DFT results

| compound | space group | case | functional | remark | result | lab value |
|---|---|---|---|---|---|---|
| orthorhombic Y$_{3}$SbTe$_{2}$ | No. 71 | - | r2SCAN+rVV10 | - | density 6.11 g/cm³; energy above competing phases 5 meV/atom; cohesive energy 5.01 eV/atom; states at Fermi level 0.47 per eV per atom | - |
| tetragonal HfBe$_{4}$N$_{4}$ | No. 87 | - | G0W0 from r2SCAN | - | electrons' onset of fast impact ionisation by G0W0 4.1 eV; computed band gap by G0W0, as the ionisation rates use it 1.13 eV; holes' onset of fast impact ionisation by G0W0 3.2 eV; lifetime of electrons 15 eV above the conduction bottom by G0W0 1.59 fs | - |
| rutile SnO2 | P42/mnm | - | a thermal average over PBEsol's bands (fitted to HSE06's) | - | electrons' conductivity mass on HSE06's bands 0.234 mₑ | - |
| hexagonal Al$_{3}$Co | No. 194 | (10$\bar{1}$3) surface, ISPIN = 1 | DFT-r2SCAN | - | surface energy 1.6 J/m2 | - |
| monoclinic SnONH | No. 11 | temperature: 300 | Boltzmann equation in the hybrid HSE06+D3 | - | mean lattice thermal conductivity at 300 K by the Boltzmann equation in HSE06 38.27 W/(m K); lattice thermal conductivity in its worst direction at 300 K by the Boltzmann equation in HSE06 13.87 W/(m K); ratio of the best direction's lattice thermal conductivity to the worst's at 300 K by the Boltzmann equation in HSE06 3.80; mean width of the phonons, as a share of their frequency, at 300 K by the Boltzmann equation in HSE06 1.05 %; share of the lattice thermal conductivity that is tunnelling between modes at 300 K by the Boltzmann equation in HSE06 0.45 % | - |
| orthorhombic indium sulfoiodide | No. 62 | - | r2SCAN+rVV10 | - | net magnetic moment 0.0 μB/atom | - |
| monoclinic AlGeO$_{2}$N | No. 9 | (11$\bar{2}$) surface | DFT-r2SCAN | may be polar | surface energy 2.0 J/m2 | - |
| triclinic Sn$_{7}$TiMg$_{8}$N$_{16}$ | No. 1 | - | DFT-r2SCAN | - | formation energy -0.6 eV/atom | - |
| orthorhombic sodium cuprate(III) | No. 59 | - | r2SCAN+U | - | density 4.48 g/cm³; energy above competing phases 42 meV/atom | - |
| hexagonal MoWSe$_{2}$S$_{2}$ | No. 187 | temperature: 300 | r2SCAN+rVV10 | - | lattice thermal conductivity along c at 300 K by the Boltzmann equation in r2SCAN 2.60 W/(m K) | - |
| Li2Sc2CO2 | R-3m | - | DFT-r2SCAN | - | static dielectric constant 36 | - |
| monoclinic In$_{3}$AgCs$_{2}$Te$_{6}$ | No. 15 | temperature: 300 | r2SCAN+rVV10 | - | lattice thermal conductivity along c at 300 K by the Boltzmann equation in r2SCAN 0.21 W/(m K) | - |
| CaSb2Te4 | R-3m | - | r2SCAN+rVV10 | - | formation energy -0.6 eV/atom | - |
| triclinic Nb$_{7}$Ti$_{4}$Zr$_{7}$TlCs$_{4}$O$_{42}$ | No. 1 | - | r2SCANh | - | electronic permittivity 3.50; lowest optical vibration at Γ 23 cm⁻¹; highest vibration at Γ, with the longitudinal shift 974 cm⁻¹ | - |
| trigonal Ti$_{4}$Si$_{2}$N$_{7}$ | No. 164 | - | DFT-PBEsol | - | shear modulus 96 GPa; Young's modulus 225 GPa | - |
| α-molybdic oxide | - | - | DFT-HSE06 | - | computed least direct gap 4.24 eV; computed band gap with spin-orbit coupling 3.28 eV | optical gap = 3.1 eV (α, orthorhombic, powder, 298 K, approximate, UV-Vis diffuse reflectance); MoO3 (orthorhombic alpha-MoO3, Pnma): smallest direct gap = 3.2 eV (nanostructure, diffuse reflectance spectroscopy) |
| monoclinic Ag$_{3}$GeF$_{7}$ | No. 8 | - | PBEsol, with HSE06's band energies | - | momentum relaxation time of holes 1 fs; hole mobility from full matrix elements, along the best axis 1 cm²/(V s); size of the Seebeck coefficient with 10¹⁸ holes per cm³, by that model 710 μV/K; holes' density-of-states mass on HSE06's bands 6.79 mₑ; weighted electron mobility, the mobility times the density-of-states mass to the power 3/2 7 cm²/(V s); weighted hole mobility, the mobility times the density-of-states mass to the power 3/2 7 cm²/(V s) | - |
| cubic Ca$_{6}$CBi$_{2}$ | No. 225 | temperature: 300 | DFT-r2SCAN | - | lattice thermal conductivity along c at 300 K by the Boltzmann equation in r2SCAN 2.19 W/(m K) | - |
| BS | P2/m | - | optB86b-vdW | - | net magnetic moment 0.0 μB/atom | - |
| rhombohedral MgGe$_{3}$Te$_{4}$ | No. 160 | - | r2SCAN+rVV10 | - | formation energy -0.3 eV/atom | - |
| trigonal SnTi$_{2}$Al$_{2}$GeSiO$_{13}$ | No. 143 | - | DFT-r2SCAN | - | shear modulus 83 GPa; Young's modulus 215 GPa | - |
| cubic Ti$_{3}$ScN$_{3}$ | No. 221 | (100) surface | DFT-r2SCAN | - | surface energy 1.5 J/m2 | - |
| cubic TaCuCOF$_{6}$ | No. 198 | - | r2SCAN+U+rVV10 | - | density 3.79 g/cm³; energy above competing phases 88 meV/atom | - |
| NiAs-type titanium(II) selenide | No. 194 | - | r2SCAN+D4, from the optical spectrum | - | plasma energy of the free electrons 2.15 eV | - |
| rhombohedral Zr$_{7}$N | No. 148 | spin-orbit: if heavy | DFT-r2SCAN | - | logarithmic mean energy of the phonons that couple in r2SCAN, with any correction for spin-orbit coupling 14.3 meV; London penetration depth without defects in r2SCAN, with any correction for spin-orbit coupling 90 nm; coherence length without defects in r2SCAN, with any correction for spin-orbit coupling 27 nm; spread of the superconducting gap over the Fermi surface in r2SCAN, with any correction for spin-orbit coupling 29 %; product of λ and the phonons' mean square energy in r2SCAN, with any correction for spin-orbit coupling 260 meV² | - |
| triclinic SnPt$_{2}$CuO$_{7}$ | No. 2 | - | r2SCAN+U | - | density 9.20 g/cm³; energy above competing phases 75 meV/atom | - |
| monoclinic Hf$_{3}$Zn$_{3}$LuF$_{21}$ | No. 15 | - | DFT-r2SCAN | without LO-TO splitting | highest zone-center phonon frequency 657 cm-1 | - |
| cubic Ni$_{2}$Hf$_{3}$Sc | No. 227 | - | DFT-r2SCAN | - | volume 18 Å³/atom | - |
| Ta9Co8CuGa2Ge7 | I-4m2 | - | DFT-r2SCAN | - | density 11.33 g/cm³; energy above competing phases 34 meV/atom; cohesive energy 5.82 eV/atom | - |
| orthorhombic WLaB$_{4}$ | No. 55 | (010) surface | DFT-PBEsol | - | surface energy 2.3 J/m2 | - |
| orthorhombic InNi$_{2}$YO$_{7}$ | No. 74 | (112) surface, ISPIN = 1 | r2SCAN+U | may be polar | surface energy 1.7 J/m2 | - |
| orthorhombic GaHg$_{2}$MgCuTe$_{5}$ | No. 20 | - | DFT-HSE06 | - | computed band gap 1.1 eV | - |